DFT results

According to HSE06, MgNb₂O₅ (space group Cmcm, No. 63) has a heat of formation of -2.60 eV/atom.

According to PBEsol, Ta₂Ti₂CN (space group P3m1, No. 156) has a volume of 12.9 Å³/atom.

According to MACE-MPA-0 (machine-learned potential), PbAl2ZrO6 (space group P-3m1) has a heat of formation of -2.64 eV/atom.

According to r2SCAN, SrCa4CdSe6 (space group C2/m) (-3.6% biaxial strain in the (010) plane, other dimensions held) has a lowest zone-center optical phonon frequency (negative if imaginary) of 61.75 cm-1, an average ε∞ of 5.628 and an orientationally averaged refractive index in the long-wavelength limit of 2.372.

According to r2SCAN+D3(BJ), CBrN (space group Pmmn, No. 59) has a volume of 21.8 Å³/atom.

At the revPBE0 level, CuAuCdGeTe₄ (space group I4̄, No. 82) shows a calculated bandgap energy of 0.97 eV.

At the r2SCAN level, CaCdAsH (space group P6₃mc, No. 186) (in the CaCdPH lattice) shows a lowest zone-center optical phonon frequency (negative if imaginary) of 64.55 cm-1, an average ε∞ of 8.136 and an orientationally averaged refractive index in the long-wavelength limit of 2.852.

According to MS0, Y₃ZnNiCuAl₃ (space group P6̄, No. 174) (remark: doubtful: it relaxed to a cell whose proportions differ from the given one's by over 8%) has a N(E) within ~0.2 eV of EF of 0.538 states/eV per atom.

According to r2SCAN, InGa4As2P3 (space group R3m) has an average electron effective mass of 0.10 mₑ.

According to MACE-MPA-0 (machine-learned potential), MgAlAsO (space group Pca2₁, No. 29) has a heat of formation of -1.50 eV/atom.

According to PET-OMAD-S (machine-learned potential), MgGa₂GeN₄ (space group I4̄2m, No. 121) has a heat of formation of -0.64 eV/atom.

At the LDA level, CdHfN₂ (space group R3̄m, No. 166) (-0.8% equibiaxial strain in (0001)) shows a volume of 12.0 Å³/atom.

According to GAM, ZnPbSn₂P₃Sb (space group P1, No. 1) (+1% biaxial strain in (100), no Poisson relaxation) has a lowest zone-center optical phonon frequency (negative if imaginary) of 54.94 cm-1.

At the vdW-DF level, HfRuI₂Br₄ (space group C2/m, No. 12) shows a compression modulus of 10 GPa.

According to HSE06, orthorhombic bismuth metasilicate (space group Cmc2₁, No. 36) has a calculated min. direct gap of 4.021 eV.

According to RS-DDH, Cu2O (space group Pn-3m) (-1.5% biaxial strain in the (111) plane) has a calculated bandgap energy of 1.53 eV. When unstrained Cu2O (cuprite, Pn-3m) is measured, the band gap is 2.17 eV.

According to r2SCAN, MgCd₂Se₃ (space group P3̄m1, No. 164) (remark: without LO-TO splitting) has a highest optical phonon frequency at Γ of 266 cm-1.

According to r2SCAN, Rb4Li2BiSb (space group Amm2) (+3% uniaxial strain along [001], other dimensions held) (remark: without LO-TO splitting) has a highest optical phonon frequency at Γ of 407 cm-1.

According to r2SCANh, ZnAl₂SiN₄ (space group Pm, No. 6) has a volume of 10.3 Å³/atom.

At the LDA level, bismuthinite (bismuth sulphide) (space group Pnma, No. 62) (-0.8% strain applied along the [001] axis) shows a volume of 23.9 Å³/atom. Experimentally, unstrained Bi2S3 (Pnma) has a volume of 25.36 Å³/atom (diffraction).

According to TASK, MgCdPb₂As₄ (space group I4̄, No. 82) (in the MgCdPb₂P₄ lattice) has a calculated bandgap energy of 0.43 eV.

At the PBEsol level, V₅Pt (space group Cmmm, No. 65) shows a N(E) within ~0.2 eV of EF of 0.850 states/eV per atom, a G_VRH of 81.64 GPa, a Young's modulus (Voigt–Reuss–Hill average) of 218.4 GPa, a ħω_p (directional average) of 4.681 eV, a bulk resistivity × MFP, directional mean of 8.571 10⁻¹⁶ Ω m² and a Poisson's ratio (Voigt–Reuss–Hill average) of 0.338.

At the PET-MAD-S 1.6+D3(BJ) (machine-learned potential) level, SC16 gallium monoarsenide shows a lowest zone-center optical phonon frequency (negative if imaginary) of 72.44 cm-1.

At the MACE-MPA-0 (machine-learned potential) level, In₂BNP₂ (space group Cm, No. 8) (remark: without LO-TO splitting) shows a highest optical phonon frequency at Γ of 653 cm-1.